Crystal & Space group & System & Theory & Result & experiment \\
\hline
trigonal NbV$_2$Au$_9$ & P-3m1, No. 164 & - & HSE06 & volume 17.8 A^3/atom & - \\
trigonal SiP & P-3m1, No. 164 & +1% isotropic strain within the (0001) plane & revM06 & calculated bandgap energy 2.13 eV & unstrained SiP (Cmc21): band gap = 1.71 eV \\